Formula; Symmetry; System; Functional; Remark; Highest phonon wavenumber at q = 0 (without LO–TO splitting) [cm^-1]; observed
La3YC; Pm-3m; -; PET-MAD-S 1.6 (machine-learned potential); without LO-TO splitting; 163; -
SiGe; P3m1; -; LDA; without LO-TO splitting; 491; Si0.5Ge0.5 (diamond-type random alloy, Fd-3m): highest zone-centre phonon = 490 cm⁻¹ (film, 300 K, Raman scattering)
MgMnSSe; #25; -; PET-OMat-S (machine-learned potential); "not the ground state; without LO-TO splitting"; 311; -
Pd5CoGe3; Amm2; -; PET-OMat-S (machine-learned potential); without LO-TO splitting; 260; -
B2 RuZr; -; +1.2% biaxial strain in the (001) plane; PBE; without LO-TO splitting; 178; -
α-titanium; -; -; LDA; without LO-TO splitting; 210; -
hexagonal close-packed osmium; -; -; PET-OMat-S (machine-learned potential); without LO-TO splitting; 206; -
NbMoSi4; Cmme; -; PET-OMAD-S (machine-learned potential); without LO-TO splitting; 381; -